Computed values

SevenNet-l3i5 (machine-learned potential) run on orthorhombic Ag3Au4 (Immm) finished: Voigt–Reuss–Hill shear modulus = 18.17 GPa, Young's modulus E in the Hill approximation = 51.82 GPa, Poisson's ratio from the Hill-averaged bulk and shear moduli = 0.426, polycrystalline longitudinal elastic wave velocity v_l = 3.107 km s⁻¹, polycrystalline shear wave velocity = 1.116 km s⁻¹, Debye temperature (elastic) = 143.8 K
PET-MAD-S 1.6+D3(BJ) (machine-learned potential) run on rhombohedral As2Po2Se (R-3m) finished: Voigt–Reuss–Hill shear modulus = 18.92 GPa, Young's modulus E in the Hill approximation = 49.15 GPa, C11 = 71.47 GPa, C12 = 24.53 GPa, C13 = 30.86 GPa, C33 = 53.18 GPa
MACE-MPA-0 (machine-learned potential) run on hexagonal C2Mn4PSe (P-6m2) finished: Voigt–Reuss–Hill shear modulus = 45.22 GPa, Young's modulus E in the Hill approximation = 116.0 GPa, C11 = 155.5 GPa, C12 = 64.67 GPa, C13 = 56.27 GPa, C33 = 136.6 GPa
MACE-MPA-0 (machine-learned potential) run on TiTa3CN3 (P3m1) finished: Voigt–Reuss–Hill shear modulus = 111.8 GPa, Young's modulus E in the Hill approximation = 299.1 GPa, C11 = 442.9 GPa, C12 = 211.7 GPa, C13 = 248.2 GPa, C33 = 468.1 GPa
MACE-MPA-0 (machine-learned potential) run on tetragonal Ba7Bi2GaO2 (I4/mmm) finished: Voigt–Reuss–Hill shear modulus = 15.58 GPa, Young's modulus E in the Hill approximation = 39.94 GPa, C11 = 55.61 GPa, C12 = 19.19 GPa, C13 = 18.80 GPa, C33 = 49.87 GPa
SevenNet-l3i5 (machine-learned potential) run on orthorhombic Ge2Pt3SiTi3 (Imm2) finished: Voigt–Reuss–Hill shear modulus = 39.76 GPa, Young's modulus E in the Hill approximation = 109.4 GPa, Poisson's ratio from the Hill-averaged bulk and shear moduli = 0.376, polycrystalline longitudinal elastic wave velocity v_l = 4.598 km s⁻¹, polycrystalline shear wave velocity = 2.051 km s⁻¹, Debye temperature (elastic) = 264.8 K
EAM (force field) run on L12 AlNi3 finished: Voigt–Reuss–Hill shear modulus = 71.10 GPa, Young's modulus E in the Hill approximation = 189.0 GPa, C11 = 221.9 GPa, C12 = 165.8 GPa, C44 = 130.0 GPa, Poisson's ratio from the Hill-averaged bulk and shear moduli = 0.329 [experiment: shear modulus = 77.3 GPa (L1_2), Young's modulus = 203.1 GPa (L1_2), C11 = 224.3 GPa (cubic, single crystal), C12 = 149 GPa (L1_2, extrapolated to 0 K), C44 = 125.1 GPa (single crystal, 300 K), Poisson's ratio = 0.305 (cubic L12, ceramic, 300 K)]
MACE-MPA-0 (machine-learned potential) run on RbPtO6I (P312) finished: Voigt–Reuss–Hill shear modulus = 20.37 GPa, Young's modulus E in the Hill approximation = 53.03 GPa, C11 = 118.2 GPa, C12 = 48.23 GPa, C13 = 25.65 GPa, C33 = 38.94 GPa
SevenNet-l3i5 (machine-learned potential) run on Mn6CoAl (P4/mmm) finished: Voigt–Reuss–Hill shear modulus = 64.32 GPa, Young's modulus E in the Hill approximation = 162.4 GPa, C11 = 142.1 GPa, C12 = 81.12 GPa, C13 = 105.8 GPa, C33 = 184.5 GPa
MACE-MPA-0 (machine-learned potential) run on trigonal AuCoCuIn3 (P-3m1) finished: Voigt–Reuss–Hill shear modulus = 20.91 GPa, Young's modulus E in the Hill approximation = 57.34 GPa, C11 = 91.59 GPa, C12 = 67.55 GPa, C13 = 55.38 GPa, C33 = 132.6 GPa
DFT (PBEsol) run on orthorhombic Cs3I2ORb (Immm) finished: Voigt–Reuss–Hill shear modulus = 4.52 GPa, Young's modulus E in the Hill approximation = 12.00 GPa, Poisson's ratio from the Hill-averaged bulk and shear moduli = 0.326, polycrystalline longitudinal elastic wave velocity v_l = 2.070 km s⁻¹, polycrystalline shear wave velocity = 1.052 km s⁻¹
PET-MAD-S 1.6 (machine-learned potential) run on rhombohedral Bi3CsMg2Zn2 (R-3m) finished: Voigt–Reuss–Hill shear modulus = 18.60 GPa, Young's modulus E in the Hill approximation = 45.51 GPa, C11 = 61.03 GPa, C12 = 16.09 GPa, C13 = 11.72 GPa, C33 = 47.99 GPa
SevenNet-l3i5 (machine-learned potential) run on BaRhCoSn2 (P4/nmm) finished: Voigt–Reuss–Hill shear modulus = 18.77 GPa, Young's modulus E in the Hill approximation = 52.24 GPa, C11 = 120.9 GPa, C12 = 52.27 GPa, C13 = 70.87 GPa, C33 = 94.22 GPa
PET-OMat-S (machine-learned potential) run on U2Rh2Ga (P4/mbm) finished: Voigt–Reuss–Hill shear modulus = 27.89 GPa, Young's modulus E in the Hill approximation = 77.99 GPa, C11 = 156.4 GPa, C12 = 95.53 GPa, C13 = 125.3 GPa, C33 = 158.0 GPa
MACE-MPA-0 (machine-learned potential) run on hexagonal AuMn3Ti2 (P63/mmc) finished: Voigt–Reuss–Hill shear modulus = 48.31 GPa, Young's modulus E in the Hill approximation = 130.8 GPa, C11 = 249.3 GPa, C12 = 169.2 GPa, C13 = 96.53 GPa, C33 = 172.8 GPa
PET-OMat-S (machine-learned potential) run on cubic Cu4IrNb (F-43m) finished: Voigt–Reuss–Hill shear modulus = 83.81 GPa, Young's modulus E in the Hill approximation = 219.3 GPa, C11 = 314.6 GPa, C12 = 128.3 GPa, C44 = 78.12 GPa, Poisson's ratio from the Hill-averaged bulk and shear moduli = 0.308
SevenNet-l3i5 (machine-learned potential) run on monoclinic Au6In2Ni (C2/m) finished: Voigt–Reuss–Hill shear modulus = 4.05 GPa, Young's modulus E in the Hill approximation = 11.99 GPa, Poisson's ratio from the Hill-averaged bulk and shear moduli = 0.482, polycrystalline longitudinal elastic wave velocity v_l = 2.784 km s⁻¹, polycrystalline shear wave velocity = 0.521 km s⁻¹, Debye temperature (elastic) = 67.44 K
Stillinger-Weber (force field) run on Cd2Hg2SeTe3 (P1) finished: Voigt–Reuss–Hill shear modulus = 18.31 GPa, Young's modulus E in the Hill approximation = 48.31 GPa, maximum zone-centre phonon frequency ω_max of the modelled cell = 220.6 cm-1, total energy with respect to the Amm2-ordered phase = 4.896 meV/atom, Poisson's ratio from the Hill-averaged bulk and shear moduli = 0.320, polycrystalline longitudinal elastic wave velocity v_l = 3.143 km s⁻¹
PET-OMAD-S (machine-learned potential) run on orthorhombic ordered Cd0.6Hg0.4S (Imm2) finished: Voigt–Reuss–Hill shear modulus = 15.76 GPa, Young's modulus E in the Hill approximation = 43.45 GPa, Poisson's ratio from the Hill-averaged bulk and shear moduli = 0.379, polycrystalline longitudinal elastic wave velocity v_l = 3.675 km s⁻¹, polycrystalline shear wave velocity = 1.623 km s⁻¹, Debye temperature (elastic) = 186.7 K
DFT (LDA) run on Cd4S2SeTe (P3m1) finished: Voigt–Reuss–Hill shear modulus = 15.60 GPa, Young's modulus E in the Hill approximation = 42.80 GPa, C11 = 77.22 GPa, C12 = 47.27 GPa, C13 = 40.60 GPa, C33 = 89.90 GPa
MACE-MPA-0 (machine-learned potential) run on B2 MgLa (Pm-3m) finished: Voigt–Reuss–Hill shear modulus = 22.78 GPa, Young's modulus E in the Hill approximation = 57.05 GPa, C11 = 54.11 GPa, C12 = 30.49 GPa, C44 = 35.31 GPa, Poisson's ratio from the Hill-averaged bulk and shear moduli = 0.252
HSEsol run on Co2P (I4/mmm) finished: Voigt–Reuss–Hill shear modulus = 137.3 GPa, Young's modulus E in the Hill approximation = 353.7 GPa, Poisson's ratio from the Hill-averaged bulk and shear moduli = 0.288, polycrystalline longitudinal elastic wave velocity v_l = 7.701 km s⁻¹, polycrystalline shear wave velocity = 4.204 km s⁻¹, Debye temperature (elastic) = 635.4 K
PET-OMat-S (machine-learned potential) run on pyrite P2Pt finished: Voigt–Reuss–Hill shear modulus = 120.0 GPa, Young's modulus E in the Hill approximation = 289.6 GPa, C11 = 377.1 GPa, C12 = 58.41 GPa, C44 = 99.07 GPa, Poisson's ratio from the Hill-averaged bulk and shear moduli = 0.207
MACE-MPA-0+D3(BJ) (machine-learned potential) run on rhombohedral Al2CLuNO (R-3m) finished: Voigt–Reuss–Hill shear modulus = 120.8 GPa, Young's modulus E in the Hill approximation = 298.7 GPa, C11 = 380.9 GPa, C12 = 129.3 GPa, C13 = 103.9 GPa, C33 = 286.5 GPa
EAM (force field) run on monoclinic FeNi4Pd2Pt (P2/m) finished: Voigt–Reuss–Hill shear modulus = 51.99 GPa, Young's modulus E in the Hill approximation = 142.0 GPa, maximum zone-centre phonon frequency ω_max of the modelled cell = 271.6 cm-1, total energy with respect to the Pmmm-ordered phase = 2.539 meV/atom, Poisson's ratio from the Hill-averaged bulk and shear moduli = 0.365, polycrystalline longitudinal elastic wave velocity v_l = 4.571 km s⁻¹
PET-OMat-S (machine-learned potential) run on tetragonal FeMo2Pt9 (P4/mmm) finished: Voigt–Reuss–Hill shear modulus = 89.08 GPa, Young's modulus E in the Hill approximation = 236.3 GPa, C11 = 314.6 GPa, C12 = 185.5 GPa, C13 = 185.8 GPa, C33 = 301.0 GPa
PET-MAD-S 1.6 (machine-learned potential) run on orthorhombic AlAsIn3P3 (Pmm2) finished: Voigt–Reuss–Hill shear modulus = 32.33 GPa, Young's modulus E in the Hill approximation = 83.33 GPa, Poisson's ratio from the Hill-averaged bulk and shear moduli = 0.289, Vickers hardness H_V from an empirical formula = 4.882 GPa, polycrystalline longitudinal elastic wave velocity v_l = 4.927 km s⁻¹, polycrystalline shear wave velocity = 2.685 km s⁻¹
DFT (PBEsol) run on cubic Be3CdS4 (P-43m), lattice fixed to that of Be3ZnS4 finished: Voigt–Reuss–Hill shear modulus = 39.36 GPa, Young's modulus E in the Hill approximation = 105.9 GPa, C11 = 154.4 GPa, C12 = 94.41 GPa, C44 = 47.21 GPa
MACE-MPA-0+D3(BJ) (machine-learned potential) run on trigonal HfS4Se2Sn2 (P-3m1) finished: Voigt–Reuss–Hill shear modulus = 22.10 GPa, Young's modulus E in the Hill approximation = 55.67 GPa, C11 = 123.8 GPa, C12 = 36.66 GPa, C13 = 8.24 GPa, C33 = 45.51 GPa
rev-vdW-DF2 run on monoclinic BiS2 (C2/m) finished: Voigt–Reuss–Hill shear modulus = 9.41 GPa, Young's modulus E in the Hill approximation = 24.84 GPa, Poisson's ratio from the Hill-averaged bulk and shear moduli = 0.320
DFT (PBEsol) run on cubic Pd2Sc (Fd-3m) finished: Voigt–Reuss–Hill shear modulus = 59.40 GPa, Young's modulus E in the Hill approximation = 157.9 GPa, C11 = 206.4 GPa, C12 = 127.4 GPa, C44 = 78.11 GPa, Poisson's ratio from the Hill-averaged bulk and shear moduli = 0.329
SevenNet-l3i5 (machine-learned potential) run on orthorhombic CdCoF5 (Immm) finished: Voigt–Reuss–Hill shear modulus = 24.33 GPa, Young's modulus E in the Hill approximation = 64.47 GPa, Poisson's ratio from the Hill-averaged bulk and shear moduli = 0.325, polycrystalline longitudinal elastic wave velocity v_l = 4.644 km s⁻¹, polycrystalline shear wave velocity = 2.365 km s⁻¹, Debye temperature (elastic) = 323.4 K